{"compound": "SnPtS4", "system": "sheet, +1% biaxial strain in its plane", "method": "DFT (PBEsol)", "EA [eV]": 4.99}
{"compound": "wurtzite GaP", "space_group": "P63mc", "system": "+1.5% uniaxial strain along [1-100]", "method": "GW (G0W0 from PBE)", "calculated direct band gap [eV]": 1.983, "measured": "GaP (wurtzite, P63mc): band gap = 2.13 eV (nanostructure, 4 K)"}
{"compound": "ZrSnS4", "space_group": "#10", "method": "PBE+D3(BJ)", "atomic volume [Å3/atom]": 22.2}
{"compound": "TaPtS4", "space_group": "#10", "system": "at 1 GPa", "method": "DFT (LDA)", "calculated band gap [eV]": 0.00}
{"compound": "Bi2Te2Se", "space_group": "#166", "system": "(0001) in-plane biaxial strain of -4.5%, no out-of-plane cell relaxation", "method": "DFT (LDA)", "remark": "without LO-TO splitting", "top zone-centre optical mode [1/cm]": 169, "measured": "unstrained Bi2Te2Se (ordered tetradymite, quintuple layers Te-Bi-Se-Bi-Te, R-3m): highest zone-centre phonon = 154.6 cm⁻¹ (single crystal, 10 K, Raman scattering)"}
{"compound": "ZrTiGe2", "space_group": "#51", "method": "optB86b-vdW", "remark": "doubtful: it includes the strain energy of another functional's geometry", "ΔH_f [eV atom⁻¹]": -0.56}
{"compound": "GeSi3C", "space_group": "R3m", "method": "rSCAN", "density of states N(E) averaged over approximately E_F ± 0.2 eV [states/eV per atom]": 0.073}
{"compound": "ScZnAlO4", "space_group": "#160", "system": "+1% (0001) biaxial strain", "method": "rigid-ion Morse (force field)", "remark": "without LO-TO splitting", "top zone-centre optical mode [1/cm]": 785}
{"compound": "CoCuAl", "space_group": "P3m1", "method": "PET-OMat-S (machine-learned potential)", "ΔH_f [eV atom⁻¹]": -0.03}
{"compound": "In2GaAlO6", "space_group": "P-6m2", "method": "MACE-MPA-0 (machine-learned potential)", "ΔH_f [eV atom⁻¹]": -2.15}
{"compound": "rock-salt ScN", "method": "rev-vdW-DF2", "density of states N(E) averaged over approximately E_F ± 0.2 eV [states/eV per atom]": 0.021}
{"compound": "AuGaSTe", "space_group": "#69", "system": "in the InGaSTe lattice", "method": "DFT (r2SCAN)", "average nearest-neighbor distance ⟨d_NN⟩ [angstrom]": 2.729, "average Au-site bond length (4 nearest neighbors) [angstrom]": 2.556}
{"compound": "Ba2TiPbO6", "space_group": "P4/mmm", "method": "DFT (PBEsol)", "ΔH_f [eV atom⁻¹]": -2.48}
{"compound": "Ga4SeS3", "space_group": "#6", "method": "DFT (PBEsol)", "density ρ [g/cm³]": 4.133, "average nearest-neighbor distance ⟨d_NN⟩ [angstrom]": 2.337, "lattice constant a [angstrom]": 5.320, "lattice constant b [angstrom]": 3.675, "cell length c [angstrom]": 9.333, "β angle of the conventional unit cell [°]": 90.77}
{"compound": "CsCl-type VFe", "system": "-1% (001) biaxial strain", "method": "revPBE", "atomic volume [Å3/atom]": 12.2, "measured": "unstrained VFe (Pm-3m): volume = 12.32 Å³/atom (diffraction)"}
{"compound": "Ga2AlSbAs2", "space_group": "#8", "system": "+2% (001) biaxial strain", "method": "SCAN", "average electron effective mass [m₀]": 0.04}
{"compound": "K3SbCl6", "space_group": "#225", "method": "DFT (r2SCAN)", "average electron effective mass [m₀]": 0.69}
{"compound": "InGaP2", "space_group": "P3m1", "method": "DFT (PBE)", "lattice constant a [angstrom]": 4.053, "cell length c [angstrom]": 19.93, "density ρ [g/cm³]": 4.332, "average nearest-neighbor distance ⟨d_NN⟩ [angstrom]": 2.449}
{"compound": "Nb2CrSe4", "space_group": "#12", "system": "[100] axis strained by +2%, remaining dimensions unchanged", "method": "DFT (PBEsol)", "remark": "doubtful", "density of states N(E) averaged over approximately E_F ± 0.2 eV [states/eV per atom]": 0.875, "ΔE vs. the undeformed cell [meV/atom]": 4.026, "applied uniaxial stress (σ > 0 for tension) [GPa]": 3.574}
{"compound": "HfSnSiGeTe8", "system": "2D sheet", "method": "DFT (r2SCAN)", "remark": "doubtful", "EA [eV]": 4.69}
{"compound": "Ti4SSe6Te", "space_group": "P3m1", "system": "on the lattice of Hf4SSe6Te", "method": "DFT (r2SCAN)", "remark": "doubtful", "density of states N(E) averaged over approximately E_F ± 0.4 eV [states/eV per atom]": 0.254}
{"compound": "K5SnAs3", "space_group": "#14", "method": "PET-OMat-S (machine-learned potential)", "atomic volume [Å3/atom]": 33.8, "measured": "volume = 32.29 Å³/atom (293 K, diffraction)"}
{"compound": "W2MoO9", "space_group": "#65", "method": "PBE0@PBE", "calculated band gap [eV]": 2.48}
{"compound": "InGa3Al2Sb6", "space_group": "#156", "method": "PET-OMAD-S (machine-learned potential)", "ΔH_f [eV atom⁻¹]": -0.10}
{"compound": "delta′-NbN", "space_group": "P63/mmc", "system": "started as NiAs type", "method": "DFT (PBE)", "density ρ [g/cm³]": 8.124, "average nearest-neighbor distance ⟨d_NN⟩ [angstrom]": 2.240, "lattice constant a [angstrom]": 2.933, "cell length c [angstrom]": 5.866, "minimum nearest-neighbour distance for Nb [angstrom]": 2.240, "measured": "a = 2.968, c = 5.548 Å (hexagonal); NbN (cubic, Fm-3m): density = 8360 kg/m³"}
{"compound": "SnGe2STe2", "space_group": "#8", "method": "mBJ", "remark": "doubtful", "harmonic average of the effective mass of holes over crystal directions [m₀]": 0.165}
{"compound": "Cs4LiFeBr8", "space_group": "#123", "method": "PET-OMat-S (machine-learned potential)", "remark": "without LO-TO splitting", "top zone-centre optical mode [1/cm]": 304}
{"compound": "Sn4Se5S3", "space_group": "#8", "system": "Cm site ordering, fraction of unlike pairs = 58%", "method": "PBE0@PBE", "calculated direct band gap [eV]": 2.194}
{"compound": "W2S3Se", "space_group": "#187", "method": "SevenNet-0 (machine-learned potential)", "remark": "doubtful: it includes the strain energy of another functional's geometry", "ΔH_f [eV atom⁻¹]": -0.79}
{"compound": "Pb2ZnN2", "space_group": "#139", "system": "at 10 GPa", "method": "DFT (PBE)", "atomic volume [Å3/atom]": 16.3}
{"compound": "RuNiCuAl3", "space_group": "P4mm", "method": "PET-OMat-S (machine-learned potential)", "atomic volume [Å3/atom]": 13.0}
{"compound": "BiScSeTe2", "system": "2D sheet", "method": "HSE03", "remark": "doubtful", "ionization potential [eV]": 6.28}